Compound	Space group	Case	experiment	Method	Remark	Result
C16H28CuN2O2	C2/c	-	-	MS-PBEl	-	largest spin moment on one atom 0.616 μB
MnC2N2S2	C2/m	↑↑ spin arrangement	MnC2N2S2 (C2/m): ordered moment 4.02 μB (for Mn, at 1.5 K, by neutron diffraction, on a powder)	HSE06+D3(BJ)	-	largest spin moment on one atom 4.495 μB
distrontium iridium tetroxide (Sr2IrO4)	P4/mmm	(100) in-plane biaxial strain of -3%	unstrained Sr2IrO4 (tetragonal layered perovskite, I41/acd): ordered moment 0.36 μB (single crystal, for Ir, single-crystal neutron scattering)	r²SCAN	-	largest spin moment on one atom 1.652 μB; energy relative to the unstrained cell 17.93 meV/atom; mean in-plane stress, positive in tension -5.852 GPa
RbIn2TiCl6	R3	-	-	HSE12s	-	largest spin moment on one atom 0.967 μB
matlockite-type gadolinium oxychloride	-	+3% uniaxial deformation along [001], cell otherwise fixed	-	GGA-PBEsol	-	largest spin moment on one atom 6.781 μB; energy relative to the unstrained cell 3.464 meV/atom; uniaxial stress, positive in tension 2.261 GPa
SbFeO3	R3c	-	-	r²SCAN	not the ground state	largest spin moment on one atom 4.074 μB
BeMn3Te4 (beryllium manganese telluride)	P-4m2	+2.25% axial strain in the [110] direction	-	EV93	-	largest spin moment on one atom 4.245 μB
intermetallic CrAl	Fd-3m	(110) biaxial strain, ε_∥ = +3%, ε_⊥ = 0	-	r²SCAN	-	largest spin moment on one atom 3.072 μB; orbital moment of the most magnetic element -0.013 μB; energy relative to the unstrained cell 19.85 meV/atom; mean in-plane stress, positive in tension 7.124 GPa
VPtS3Se	P3m1	(10-10)-layered antiferromagnetic order	-	HSE06+D3(BJ)	-	largest spin moment on one atom 1.291 μB
CsGdO2 (cesium gadolinium oxide)	P63/mmc	(0001) in-plane biaxial strain of +4.5%	-	PBEsol+SOC	-	largest spin moment on one atom 6.730 μB; largest orbital moment on one atom, in size 0.024 μB
Mg6RuS6O2	I4/mmm	-	-	r²SCAN+rVV10	-	largest spin moment on one atom 1.520 μB
Mn2HfTeO8	Cmmm	-	-	PBEsol+SOC	-	largest spin moment on one atom 2.847 μB; largest orbital moment on one atom, in size 0.016 μB
fergusonite gadolinium niobate	-	(001) in-plane biaxial strain of +1%	-	GGA-PBEsol	-	largest spin moment on one atom 6.878 μB; energy relative to the unstrained cell 1.446 meV/atom; mean in-plane stress, positive in tension 1.810 GPa
Zn2CrAl3O8 (zinc chromium aluminum oxide)	R-3m	-	-	HSE	-	largest spin moment on one atom 2.887 μB
La2NiVO6 (lanthanum nickel vanadium oxide)	R-3	-	-	HSE	-	largest spin moment on one atom 1.700 μB
CuAlF6 (copper aluminum fluoride)	P-3	(0001) biaxial strain, ε_∥ = -2.4%, ε_⊥ = 0	-	GGA-PBEsol	doubtful	largest spin moment on one atom 0.965 μB; energy relative to the unstrained cell 4.535 meV/atom; mean in-plane stress, positive in tension -2.195 GPa